wurtzite mercury(II) selenide
functional: DFT (r2SCAN)
ΔEf: -0.25 eV per atom
measured: HgSe (F-43m): formation enthalpy = -46 kJ/mol (298 K, thermochemical tables)

Mg4Nb2O9 (P-3c1), gap: HSE06, wavelength: 589, thickness: 500
functional: r²SCAN with independent particles and HSE06's gap
polarization-dependent absorption edge shift: 0.37 eV
α(589 nm): 0.00 per μm
photovoltaic efficiency limit for an absorber thickness of 500 nm: 0.0 %
independent-particle electronic dielectric constant: 3.85
Vd: 35.9

orthorhombic MnInAl2 (Cmcm)
functional: DFT (r2SCAN)
ΔEf: -0.16 eV per atom

MgNi3CoMnO7 (C2/m)
functional: DFT (r2SCAN)
incompressibility: 176 GPa
modulus of elasticity in shear: 87 GPa
Young's modulus E: 225 GPa

triclinic RhOSe (P-1)
functional: r²SCAN+rVV10
crystallographic density Dx: 7.36 g/cm3
E_hull (compound itself excluded from the hull): 103 meV/atom
atomisation energy per atom: 4.45 eV per atom
DOS(EF): 0.38 per eV per atom

antiperovskite manganese copper nitride (Pm-3m)
functional: DFT (r2SCAN)
crystallographic density Dx: 6.60 g/cm3
atomisation energy per atom: 4.00 eV per atom
DOS(EF): 0.288 per eV per atom

hexagonal InSnGeN3 (P6_3), no spin
functional: r²SCAN+rVV10
ΔEf: -0.07 eV per atom

Y2ZrN2S2 (Pnma)
functional: PET-MAD, harmonic, on a structure that the potential relaxed and DFT didn't
wavenumber of the lowest-lying q = 0 optical phonon computed with an ML potential (negative for an unstable mode): 55 cm^-1
MLIP highest zone-center phonon frequency without the non-analytical correction: 699 cm^-1
lowest vibrational wavenumber among modes that double the unit cell (machine-learned force field, negative when imaginary): 35 cm^-1
largest imaginary phonon frequency from a machine-learning potential (given as negative, 0 if none): 0 cm^-1
maximum phonon frequency (machine-learning potential): 722 cm^-1
⟨ωph⟩ (ML potential): 288 cm^-1

monoclinic AlSi (P2_1/m), no spin
functional: DFT (r2SCAN)
ΔEf: 0.04 eV per atom

orthorhombic Sc2GaTiO6 (Ibca)
functional: r²SCAN+U
ΔEf: -3.28 eV per atom

Cs2NaBiBr6 (Fm-3m), (110) surface
functional: DFT (r2SCAN)
surface formation energy: 0.16 J m⁻²

triclinic BaZrNbSe5 (P-1)
functional: DFT (r2SCAN)
ΔEf: -1.53 eV per atom

orthorhombic MnFe6Ga6 (Immm)
functional: DFT (r2SCAN)
maximum on-site magnetic moment: 3.86 μ_B
μ0M: 1.11 T
absolute value of the spin polarization at EF: 37 %
ferromagnetic stabilization energy relative to the lowest competing magnetic order: 53.9 meV per magnetic atom

hexagonal MoAgAsS (P6_3mc)
functional: r²SCAN+rVV10
ΔEf: -0.41 eV per atom

SnS (P213)
functional: r²SCAN+rVV10
modulus of elasticity in shear: 8 GPa
Young's modulus E: 22 GPa
measured: SnS (Pnma): shear modulus = 23.11 GPa (polycrystal, 97% dense, ultrasonic speeds), Young's modulus = 39.6 GPa (ultrasonic pulse echo)

tetragonal Ta2OsSi(001) surface (P4_2/n)
functional: DFT (r2SCAN)
surface formation energy: 2.67 J m⁻²

orthorhombic SrIrO3
functional: DFT (r2SCAN)
remark: the crystal is unstable
O2 release energy: 2.45 eV per molecule

trigonal Tl5Si2 (P-3m1)
functional: DFT (r2SCAN)
mean atomic volume: 27.9 Å^3/atom

orthorhombic Cs3Cu2O5 (Cmcm)
functional: r²SCAN+U
mean atomic volume: 25.3 Å^3/atom

trigonal In3Ti2N5 (P3)
functional: DFT (r2SCAN)
crystallographic density Dx: 6.20 g/cm3
E_hull (compound itself excluded from the hull): 68 meV/atom
DOS(EF): 0.13 per eV per atom

monoclinic HfFe3Ag2As4 (P2_1/m)
functional: r²SCAN+rVV10
remark: the magnetic order is undecided
maximum on-site magnetic moment: 2.96 μ_B
μ0M: 0.18 T
absolute value of the spin polarization at EF: 9 %
ferromagnetic stabilization energy relative to the lowest competing magnetic order: -69 meV per magnetic atom

Ba2Ni2CuN2 (C2/c)
functional: DFT-PBEsol
mean atomic volume: 19.0 Å^3/atom

hexagonal GeN (P6_3/mmc)
functional: DFT (r2SCAN)
ΔEf: 0.07 eV per atom

orthorhombic CaZn3S4 (Pmn2_1)
functional: DFT (r2SCAN)
ΔEf: -1.28 eV per atom

orthorhombic MoCoPt2 (Cmcm)
functional: DFT (r2SCAN)
crystallographic density Dx: 15.89 g/cm3
E_hull (compound itself excluded from the hull): 99 meV/atom
atomisation energy per atom: 5.62 eV per atom
DOS(EF): 0.64 per eV per atom

orthorhombic Cu2Al2O5 (Pna2_1)
functional: DFT (r2SCAN)
calculated bandgap: 1.05 eV

triclinic TiSnWO7 (P-1)
functional: r²SCAN+rVV10
mean atomic volume: 11.4 Å^3/atom

La2WO5(O2) (Pnma)
functional: r²SCAN+rVV10
crystallographic density Dx: 7.39 g/cm3
atomisation energy per atom: 6.51 eV per atom

In2MoO5 (P21/c)
functional: r²SCAN+U
crystallographic density Dx: 6.94 g/cm3
E_hull (compound itself excluded from the hull): 78 meV/atom

monoclinic CsPt2In(11-1) surface (C2/c)
functional: DFT (r2SCAN)
remark: perhaps lowered by a distortion
surface formation energy: 0.25 J m⁻²

tetragonal ScBN2 (I-42d)
functional: AFQMC on cohesion (against r²SCAN)
AFQMC correction to E_coh: -0.11 eV per atom

orthorhombic CdPo (cadmium polonide) (Pnnm)
functional: DFT-PBEsol
calculated bandgap: 0.00 eV